Calculations on ordered W2Ga0.5Al0.5C (P-6m2) (lattice fixed to that of Cr4GaAlC2) with GGA-PBEsol yield a density of states N(E) averaged over approximately EF ± 0.2 eV of 0.447 states/eV per atom. With GGA-PBEsol, we obtain for NbTi5C2N2 (C2) a V/N of 11.5 Å³/atom. Calculations on GaAlO3 (R-3c) with MACE-MPA-0 (machine-learned potential) yield a formation energy from the elements of -2.49 eV per atom. Calculations on NaSn2As2 (R-3m) (2 GPa) with GGA-PBEsol yield an a of 3.961 Å, a lattice constant c of 26.79 Å, a mass density of 5.615 g/cm³, an average nearest-neighbor distance ⟨dNN⟩ of 2.733 Å, a shortest Na nearest-neighbour distance of 2.995 Å and a d_max from Na to its first coordination shell of 2.995 Å. Experimentally, NaSn2As2 (trigonal layered, SnAs bilayers, R-3m) at ambient pressure has a = 4.004, c = 27.594 Å (hexagonal setting, powder XRD). With PBE+D3(BJ), we obtain for PtPb2 (P-3m1) a density of states N(E) averaged over approximately EF ± 0.2 eV of 0.457 states/eV per atom, a mean Fermi speed of 9.677 10⁵ m/s, a Hill shear modulus of 13.70 GPa, an isotropic Young's modulus in the Voigt–Reuss–Hill (VRH) scheme of 37.71 GPa, an elastic stiffness coefficient c11 of 63.69 GPa and an elastic stiffness coefficient c12 of 34.84 GPa. With GGA-PBEsol, we obtain for hcp Al (P63/mmc) a V/N of 16.3 Å³/atom. When Al (Fm-3m) is measured, the volume is 16.60 Å³/atom (diffraction). Calculations on GeZrO4 (P-4m2) with DFT-LDA yield a theoretical lowest direct bandgap of 0.779 eV. With PET-OMAD-S (machine-learned potential), we obtain for δ-WC (ε_biax = -1.5% in the (0001) plane) a V/N of 10.1 Å³/atom. In experiments on unstrained WC (P-6m2), the volume is 10.32 Å³/atom (diffraction). Calculations on InGa2Al2Sb5 (Imm2) with PBE+D3(BJ) yield a theoretical lowest direct bandgap of 0.362 eV. Calculations on Li2CdSiSe4 (I-4) with GGA-PBE yield a min. optical phonon freq. at Γ (imag. as negative) of 56.73 cm-1 and a one-third of the trace of the high-frequency dielectric tensor of 5.452. With HSE, we obtain for In2Al3P2As3 (Imm2) a theoretical bandgap of 2.08 eV. With CHGNet 0.3.0+D3(BJ) (machine-learned potential), we obtain for Ba5P4 (Pnma) (-0.8% uniaxial strain along [001]) (remark: doubtful) an E_strain of 0.193 meV per atom and a tension-positive uniaxial stress of -0.186 GPa. With r²SCAN, we obtain for CoPdSi4 (R-3m) a V/N of 14.1 Å³/atom. With DFT-LDA, we obtain for Mg3As2 (Pn-3m) (ε_biax = +1.6% in the (001) plane) a theoretical lowest direct bandgap of 0.632 eV. Measurements on unstrained Mg3As2 (cubic, Ia-3) find a band gap of 2.6 eV. Calculations on NaCl-type SrTe with GGA-PBE yield a mass density of 4.701 g/cm³, an average nearest-neighbor distance ⟨dNN⟩ of 3.362 Å, an a of 6.725 Å and an avg. NN distance at the Te site (6 neighbors) of 3.362 Å. When it is measured, the density is 4.83 g/cm³ (rock-salt) and a = 6.65 Å (rock salt). With GGA-PBE, we obtain for hcp Mg (P63/mmc) (started as hcp) an elastic stiffness coefficient c33 of 70.69 GPa, an elastic stiffness coefficient c44 of 22.07 GPa, an energy relative to the P63/mmc phase of -7.91 meV per atom, a Hill-averaged Poisson ratio of 0.256, a polycrystalline longitudinal sound velocity of 6.118 km s⁻¹ and a transverse wave speed cT in a polycrystalline solid of 3.504 km s⁻¹. In experiments on it, the C33 is 61.6 GPa (hcp, single crystal, 300 K), the C44 is 16.4 GPa (single crystal, 298 K), the Poisson's ratio is 0.29 (>99% pure), the longitudinal speed of sound is 5.77 km/s (ultrasonic) and the transverse speed of sound is 3.05 km/s (polycrystal, 295 K). With GGA-PBEsol, we obtain for VSn2 (P6422) a theoretical bandgap of 0.00 eV. With GGA-PBE, we obtain for RuFeTe2Se2 (P2/m) (ε_biax = +1% in the (100) plane) (remark: doubtful) a min. optical phonon freq. at Γ (imag. as negative) of 108.1 cm-1. With GGA-PBE, we obtain for ordered Ta0.4Nb0.6P (R-3m) a V/N of 16.3 Å³/atom. Calculations on LuIn3 (Pm-3m) (lattice fixed to that of LaIn3) with GGA-PBEsol (remark: doubtful) yield a density of states N(E) averaged over approximately EF ± 0.2 eV of 0.414 states/eV per atom and a mean Fermi speed of 7.995 10⁵ m/s. Calculations on AlTaO4 (P-4m2) with GGA-PBE yield a theoretical lowest direct bandgap of 3.015 eV. With GGA-PBEsol, we obtain for La2Al3In (Pmm2) (+1% biaxial strain in the (001) plane) a d_max from In to its first coordination shell of 2.757 Å and a relative change in the (001) interplanar spacing of -0.498 %. With SCAN, we obtain for Ta (Fm-3m) (remark: doubtful: the cell is unstable against strain in DFT) an elastic stiffness coefficient c11 of 90.57 GPa, an elastic stiffness coefficient c12 of 253.9 GPa and an elastic stiffness coefficient c44 of 30.20 GPa. With HSE, we obtain for HfTi2RuO8 (Pm) a largest on-site spin moment of 1.165 Bohr magnetons.